Substitutional Pt on the Au site in Ca4AuGa3 (No. 25) (substituted fraction x = 1/4) was studied in SevenNet-l3i5 (machine-learned potential) (remark: doubtful: it relaxed to a cell whose proportions differ from the given one's by over 8%), where its substitutional energy equals -0.51 eV.
MoReSe4 (No. 59) was studied in MS-PBEl (remark: doubtful: it includes the strain energy of another functional's geometry), where its ΔE_f equals -0.32 eV per atom.
the HfNbWC3 (11-20) surface (No. 156) (9.5 Å thick film) was studied in DFT-PBEsol, where its surface formation energy equals 3.19 J m⁻².
Within optB88-vdW, the TiNb2Ga4 (101) surface (No. 139) (12.6 Å thick film) is found to have an average DOS within approximately ±0.2 eV of the Fermi level of 0.561 states/eV per atom.
Neutral antisite Te on the S sublattice in ordered Cd0.75Zn0.25S0.25Te0.75 (No. 38) (32-atom cell, chemical potentials of the pure elements) was studied in DFT-HSE06 (remark: doubtful: it includes the strain energy of another functional's geometry), where its ΔE_f equals -0.05 eV.
Within rVV10, a two-dimensional (2D) nanosheet of AcFBrI (No. 160) (3 layers thick) is found to have an average electron effective mass of 0.51 m₀.
Th2NAsO (No. 10) was studied in SevenNet-l3i5 (machine-learned potential), where its cell volume per atom equals 20.0 Å³/atom.
Within TM, the LaGa2Al4 (100) surface (No. 65) (6.3 Å thick film) is found to have a WF of 3.94 eV.
Within DFT-r2SCAN, neutral antisite Ru on the Ir sublattice in MgRuIrGe (No. 216) (32-atom simulation cell) is found to have an average DOS within approximately ±0.4 eV of the Fermi level of 0.483 states/eV per atom.
Substitutional Mn on the Nb site (12-fold site) in Be2Nb3 (No. 127) (substituted fraction x = 1/18) was studied in DFT-PBEsol, where its substitutional energy equals 0.16 eV.
Within DFT-PBEsol, Pd5Ag2Au (No. 65) is found to have a bulk modulus B_0 of 177 GPa.
Within SCAN, CoPd2Se4 (No. 12) is found to have an average DOS within approximately ±0.4 eV of the Fermi level of 0.536 states/eV per atom.
A two-dimensional (2D) nanosheet of ordered PtS0.5SeTe0.5 (No. 4) (2 layers thick) was studied in rVV10 (remark: doubtful), where its conduction band minimum below the vacuum level equals 4.79 eV.
Within PET-MAD-S 1.6 (machine-learned potential), a neutral Al vacancy in NbMoAlC (P63mc) (32-atom cell, from the pure elements) is found to have a ΔE_f of 3.02 eV.
Within DFT-PBEsol, Pd substituting for In in Nb3In (Pm-3n) (1 in 8) is found to have an average DOS within approximately ±0.4 eV of the Fermi level of 1.241 states/eV per atom.
Within HSEsol, La2FeSnO6 (No. 148) (remark: not the ground state) is found to have a computed electronic band gap of 2.71 eV.
A two-dimensional (2D) nanosheet of TaTe2 (No. 160) (1 monolayer) was studied in r2SCAN+D3(BJ), where its average distance from each atom to its closest neighbor equals 2.797 angstrom, its thickness between the outermost atoms equals 3.622 angstrom and its length of lattice vector a equals 3.692 angstrom.
the Pt5Ag (110) surface (No. 123) (7.8 Å thick film) was studied in MS-PBEl, where its WF equals 5.36 eV.
Within DFT (LDA), the Ta5Mo2 (0001) surface (No. 166) (6.5 Å thick film) is found to have a computed electronic band gap of 0.00 eV.
Within DFT-PBEsol, Ca2Pd3RhGe2P2 (No. 5) is found to have an average DOS within approximately ±0.4 eV of the Fermi level of 0.538 states/eV per atom and a CaRh2GeP–CaPd2GeP mixing energy (I4mm endmembers as reference) of 20.07 meV per atom.
Within DFT-r2SCAN, a neutral In vacancy in PdAu3Cu2In3 (P-62m) (27-atom cell, from the pure elements) is found to have a ΔE_f of 0.72 eV.
Ca3Cu4Ga4 (No. 217) was studied in DFT (LDA) (remark: doubtful: it includes the strain energy of another functional's geometry), where its ΔE_f equals -0.35 eV per atom.
Measurements on GaSe (P63/mmc) find a band gap of 1.98 eV (295 K, optical absorption). β-GaSe (No. 194) was studied in mBJ, where its computed widest gap in the density of states around E_F equals 1.957 eV and its computed ε(lowest unoccupied) − ε(highest occupied) equals 1.957 eV.
Within DFT-HSE06, a neutral Sb vacancy (site 2 of 3) in ordered InP0.5Sb0.5 (No. 6) (24-atom cell, chemical potentials of the pure elements) (remark: doubtful: it includes the strain energy of another functional's geometry) is found to have a ΔE_f of 2.78 eV.